Calculated properties

Calculations on intermetallic CaCu2GaAl (I-4m2, no. 119) with PET-OMAD-S (machine-learned potential) (remark: without LO-TO splitting) yield a highest zone-center phonon of 276 cm⁻¹.
Calculations on tetragonal scheelite BVO (-1.5% (110) biaxial strain) with GGA-PBEsol (remark: without LO-TO splitting) yield a highest zone-center phonon of 815 cm⁻¹. Measurements on unstrained BiVO4 (monoclinic fergusonite-type (scheelite-derived), C2/c) find a highest zone-centre phonon of 830 cm⁻¹ (single crystal, 300 K, Raman spectroscopy).
Calculations on intermetallic Ag2CuAl (P4mm, no. 99) with HSE (remark: without LO-TO splitting) yield a highest zone-center phonon of 248 cm⁻¹.
Calculations on Pt2AuZn3 (P4/mmm) (at 1.5 GPa) with r²SCAN (remark: without LO-TO splitting) yield a highest zone-center phonon of 211 cm⁻¹.
Calculations on PbCdBr2I2 (C2/m, no. 12) with r²SCAN+D3(BJ) (remark: without LO-TO splitting) yield a highest zone-center phonon of 136 cm⁻¹.
Calculations on LaPtSi (I41md) (-1.5% biaxial strain in the (001) plane) with PET-OMat-S (machine-learned potential) (remark: without LO-TO splitting) yield a highest zone-center phonon of 318 cm⁻¹.
With AM05, we obtain for CrIr (Pmma) (remark: without LO-TO splitting) a highest zone-center phonon of 281 cm⁻¹.
Calculations on intermetallic La2Rh3Au (R-3m, no. 166) with GGA-PBEsol (remark: without LO-TO splitting) yield a highest zone-center phonon of 240 cm⁻¹.
Calculations on In4AlGaN6 (Pm) (+1% uniaxial strain along [100]) with PET-OMat-S (machine-learned potential) (remark: without LO-TO splitting) yield a highest zone-center phonon of 645 cm⁻¹.
With r²SCAN, we obtain for SrHOI (P6_3mc, no. 186) (under an applied pressure of 6 GPa) (remark: without LO-TO splitting) a highest zone-center phonon of 3727 cm⁻¹.
Calculations on CaAu2AgZn2 (P-3m1) with SevenNet-l3i5 (machine-learned potential) (remark: without LO-TO splitting) yield a highest zone-center phonon of 179 cm⁻¹.
With HSE, we obtain for the tantalum ruthenium germanide TaRu3Ge2 (P4/mmm, no. 123) (remark: without LO-TO splitting) a highest zone-center phonon of 246 cm⁻¹.